Computed values

Calculations on tetrairon nitride (Fe$_4$N) (space group Pm$\bar{3}$m, #221) with DFT (PBEsol) yield a density of electronic states g(E) within roughly 0.2 eV on either side of the Fermi level of 1.154 states/eV per atom, a degree of spin polarisation around E$_F$ of -33.52 % and a relative energy vs. the P$\bar{4}$3m polymorph of -296.6 meV per atom.
With LDA+U, we obtain for Sr2Mn2O5 (space group Pbam) (spins ferromagnetic) a magnetic moment of 0.89 μ_B/atom.
With DFT (PBE), we obtain for Co$_3$Mn$_3$Pt$_2$ (space group P4mm, #99) (biaxial ε$_∥$ = -2%, (001) plane) (remark: not the ground state) a degree of spin polarisation around E$_F$ of -28.01 %, a largest on-site spin moment of 3.426 μ_B and a direction-averaged in-plane stress σ$_{ip}$ (positive for tension) of -4.335 GPa.
Calculations on L12 Co$_3$Nb with DFT (PBEsol) yield a lowest zone-center optical phonon frequency (negative if imaginary) of 191.3 cm^-1.
Calculations on GeZr2O6 (space group Immm) with MACE-MPA-0 (machine-learned potential) yield a cell volume per atom of 10.8 Å³/atom.
Calculations on W3MoS6Se2 (space group P3m1) (-1.5% uniaxial strain along [11-20]) with PBE+D3(BJ) yield a cell length a of 3.177 Å, a lattice constant c of 24.57 Å, a density ρ of 7.783 g/cm³, an average nearest-neighbor distance of 2.420 Å, a d$_{min}$(W–first shell) of 2.398 Å and a maximum first-shell W–neighbour separation r$_{max}$ of 2.530 Å.
Calculations on Al$_4$CuPt (space group P4/mmm, #123) with DFT (PBEsol) yield a cell volume per atom of 16.7 Å³/atom.
With GW (G0W0@PBEsol), we obtain for ordered Sn$_{0.5}$Si$_{0.5}$C (space group R3m, #160) (biaxial ε$_∥$ = +2.4%, (0001) plane) a calculated bandgap of 1.75 eV.
With DFT (PBEsol), we obtain for ordered SrHf$_{0.5}$Ti$_{0.5}$O$_3$ (space group Amm2, #38) (biaxially strained by +3% in the (001) plane, cell otherwise fixed) (remark: doubtful) a direction-averaged hole mass m$_h$ (harmonic mean) of 1.669 mₑ.
With DFT (PBEsol), we obtain for GaN$_6$Sc$_4$Y (space group P4mm, #99) ([001] axis strained uniaxially by -2%) a mean transverse normal strain of 0.553 %.
With r2SCAN meta-GGA, we obtain for Ga$_2$InP$_3$ (space group I$\bar{4}$m2, #119) ([100] axis strained uniaxially by -3.6%) a calculated minimum vertical band gap of 1.485 eV.
With r2SCAN+rVV10, we obtain for BaO (space group P4/nmm) a lowest zone-center optical phonon frequency (negative if imaginary) of 114.7 cm^-1.
With MACE-MPA-0 (machine-learned potential), we obtain for one-dimensional long-period superstructure Cu$_3$Pd (space group P4/mmm, #123) ([001], [100] shear strain component = +1.8%) an elastic strain energy of 1.081 meV per atom and a shear component of the stress tensor of 1.491 GPa.
With HSE06 hybrid DFT, we obtain for SSeTeZn$_3$ (space group P3m1, #156) a calculated bandgap of 1.30 eV.
With r2SCAN meta-GGA, we obtain for zinc-blende FeN (space group F-43m) (+0.5% biaxial strain in the (001) plane) a lowest zone-center optical phonon frequency (negative if imaginary) of 654.3 cm^-1.
As measured, NbN (Fm-3m) has a density of 8.41 g/cm³ (fcc, from lattice parameter) and a = 4.389 Å (rocksalt). With DFT (PBE), we obtain for cubic niobium mononitride a density ρ of 8.229 g/cm³, an average nearest-neighbor distance of 2.210 Å, a cell length a of 4.419 Å and an average nearest-neighbor distance at the 6-coordinate Nb site of 2.210 Å.
Calculations on cubic double perovskite BiCs$_2$I$_6$Na (biaxial ε$_∥$ = -1.5%, (111) plane) with DFT (PBE) yield a calculated bandgap of 2.10 eV.
As measured, HfPtSi (Pnma) has a volume of 15.91 Å³/atom (diffraction). Calculations on HfPtSi (space group Pnma, #62) with DFT (PBE) yield a cell volume per atom of 16.2 Å³/atom.
Calculations on InGa3Al2P6 (space group Pm) (+1.5% uniaxial strain along [010]) with SevenNet-l3i5 (machine-learned potential) yield an elastic strain energy of 1.553 meV per atom and a uniaxial tensile stress (negative in compression) of 1.520 GPa.
Calculations on Mg$_2$Pb$_3$S$_4$Se (space group Imm2, #44) with PET-MAD-S 1.6 (machine-learned potential) yield an enthalpy of formation of -1.00 eV per atom.
With DFT (PBE), we obtain for Sn2ZnS3 (space group P3m1) a cell volume per atom of 29.9 Å³/atom.
With DFT (PBEsol), we obtain for FNa$_2$Se$_2$Y (space group Cmmm, #65) a bulk modulus B of 48 GPa.
With DFT (PBEsol), we obtain for ordered HgS$_{0.2}$Te$_{0.8}$ (space group R3m, #160) an enthalpy of formation of -0.13 eV per atom.
Calculations on PbTe$_4$Zn$_3$ (space group P6$_3$mc, #186) with DFT-LDA yield a direction-averaged hole mass m$_h$ (harmonic mean) of 0.541 mₑ.